DFT results

| Crystal | Space group | Functional | Bulk modulus [GPa] | measured |
|---|---|---|---|---|
| copper indium molybdenum oxide CuInMo₂O₈ | C2/c | r2SCAN | 134 | - |
| NbW₄ intermetallic | C2/m | r2SCAN | 289 | - |
| neodymium antimonide Nd₅Sb₃ | P6₃/mcm | r2SCAN | 63 | - |
| zinc indium telluride Zn₃In₂Te₆ | C2 | r2SCAN+rVV10 | 38 | - |
| silver iridium oxide AgIr₂O₆ | P3̄1m | r2SCAN | 97 | - |
| lithium bismuth oxide Li₆Bi₂O₇ | P2₁/c | r2SCAN | 87 | - |
| Li₂Ga₂TeSe₃ | C2 | r2SCAN | 37 | - |
| niobium nitride Nb₃N₂ | Immm | r2SCAN | 276 | - |
| lanthanum palladium silicide LaPdSi₃ | I4mm | r2SCAN | 112 | - |
| magnesium scandium aluminum oxide MgScAlO₄ | P2/m | r2SCAN | 179 | MgScAlO4 (rhombohedral YbFe2O4-type layered, R-3m): bulk modulus = 143 GPa (300 K, high-pressure synchrotron powder XRD) |
| MgNi2-type ZrFe₂ | - | r2SCAN | 135 | ZrFe2 (C15, Fd-3m): bulk modulus = 148.2 GPa (0.9% porosity, ultrasonic velocities) |
| barium bismuth phosphide Ba₃BiP | P2₁/c | r2SCAN+rVV10 | 25 | - |
| Fe₃Co₃Sn₂ intermetallic | Pmmm | r2SCAN | 152 | - |
| NaErP2S6 | P-31c | r2SCAN+rVV10 | 24 | - |
| rubidium barium ruthenium oxide RbBa₇Ru₁₆O₄₈ | P3̄1m | r2SCAN | 94 | - |
| MgZnS2 | Pna21 | r2SCAN+rVV10 | 70 | - |